Computed values

| Compound | Space group | System | Functional | Volume [A^3/atom] | experimental value |
|---|---|---|---|---|---|
| monoclinic Ba2InV3O11 | #14 | - | HSE06 | 15.4 | - |
| hexagonal boron nitride (BN) | #194 | - | r2SCAN | 9.3 | volume = 9.04 Å³/atom (diffraction) |
| W2S5 | R-3m | - | r2SCAN+rVV10 | 18.6 | - |
| tetragonal Cr2Be | #140 | - | r2SCAN | 11.9 | - |
| monoclinic Mo10O27 | #10 | - | r2SCAN+U | 16.4 | - |
| orthorhombic ScAlNb2Te6 | #62 | - | r2SCAN+rVV10 | 28.0 | - |
| trigonal EuNb2V2 | #164 | - | r2SCAN | 22.6 | - |
| tetragonal Ca4O3 | #123 | - | r2SCAN | 17.2 | - |
| monoclinic CoGaAl | #10 | - | r2SCAN | 14.4 | - |
| gamma-gallium selenide | #160 | - | r2SCAN+rVV10 | 24.5 | GaSe (P63/mmc): volume = 24.13 Å³/atom (diffraction) |
| cubic magnesium polonide (MgPo) | #216 | - | r2SCAN | 36.9 | - |
| orthorhombic CrAgAl2 | #51 | - | r2SCAN | 15.5 | - |
| monoclinic Cu2MnTiO6 | #10 | - | r2SCAN+U | 10.2 | - |
| monoclinic Cu2SnPS4F | #4 | - | r2SCAN+rVV10 | 20.3 | - |
| Ta2SiO7 | P2 | - | r2SCAN+rVV10 | 12.8 | - |
| monoclinic RuVO5 | #9 | - | r2SCAN+rVV10 | 10.3 | - |
| Zn3CoTaN4 | Pnma | - | r2SCAN | 13.2 | - |
| monoclinic TiCoNi2Sb4 | #10 | - | r2SCAN+rVV10 | 18.2 | - |
| triclinic ScZr3N5 | #2 | - | r2SCAN | 13.3 | - |
| Al3O4 | P21/c | - | r2SCAN | 10.1 | - |
| Li2Cu2O3 | Immm | - | r2SCAN | 10.8 | - |
| orthorhombic W2RhZn | #51 | - | r2SCAN | 14.8 | - |
| hexagonal GaMoO3 | #194 | - | r2SCAN+U | 11.2 | - |
| cubic LiNbMnAl | #216 | - | r2SCAN | 14.7 | - |
| tetragonal silver iron sulfide (AgFeS2) | #122 | - | r2SCAN | 20.8 | volume = 20.04 Å³/atom (diffraction) |
| triclinic Y2RuO7 | #2 | - | r2SCAN+rVV10 | 13.7 | - |
| rhombohedral K6CdP2Te | #166 | - | r2SCAN | 38.8 | - |
| cubic bismuth(III) oxide (Bi2O3) | #220 | - | r2SCAN | 21.9 | Bi2O3 (P-421c): volume = 16.91 Å³/atom (diffraction) |
| orthorhombic Co7Ge | #64 | - | r2SCAN | 11.2 | - |
| ZnPtCrO3 | Cm | - | r2SCAN+U | 11.3 | - |
| KLaTc2O6 | R32 | - | r2SCAN | 12.3 | - |
| RbNaZn2Se3 | C2/m | no spin | r2SCAN | 27.2 | - |